First-principles data

At the HSE06 level, Ru3Al2Si (Cmmm) (+4.5% biaxial strain in the (100) plane) shows a theoretical band gap of 0.0 eV.
According to PBEsol, MgAgGaSe3 (Cm) has an elastic Debye temperature of 201.5 K.
At the r²SCAN+rVV10 level, C4H10Cl2N10Zn (C2/c) (at 12 GPa) shows a volume of 8 Å³ per atom. Measurements on C4H10Cl2N10Zn (C2/c) at ambient pressure find a volume of 11.06 Å³/atom (120 K, diffraction).
According to HSE06, UNi2Si2 (P4/nmm) (remark: not the ground state) has a net moment of 0.4 μB per atom.
According to PBEsol, Cu3Au-type PtNi3 (+2.4% shear strain between [110] and [001]) has a net moment of 0.6 μB per atom. As measured, unstrained PtNi3 (Cu3Au type (L1_2), ordered, Pm-3m) has a saturation moment per atom of 0.38 μB (annealed, ordered; extrapolated to 0 K).
According to r2SCAN, ordered YSc0.5Ga0.5N2 (C2) has a mean electron mass of 0.28 electron masses.
At the HSE06 level, TiCo3B2 (P6/mmm) shows a density of states within about 0.2 eV of the Fermi level of 0.177 states/eV per atom, a spin polarisation near the Fermi level of 43.26 % and a largest spin moment on one atom of 0.475 μB.
At the PBEsol level, Ag2InAsS4 (Fmm2) (remark: doubtful: the cells may differ in a second way, such as a distortion that only some of them made, so their differences needn't come from the stated change) shows an energy relative to the I-4 order of -14.08 meV/atom.
At the PBEsol level, CdSb2SeSCl2 (Cm) shows a mean distance from the Cd site to its 12 nearest neighbours of 3.389 Å.
According to r²SCAN+D3(BJ), Cd2Al2Te4Se (P-3m1) has an energy of formation of -0.5 eV per atom.
According to PBEsol, TiTaFeIr (F-43m) has an energy of formation of -0.5 eV per atom.
According to SOGGA, Pb3Sn3Se4Te2 (C2/m) has an energy of formation of -0.4 eV per atom.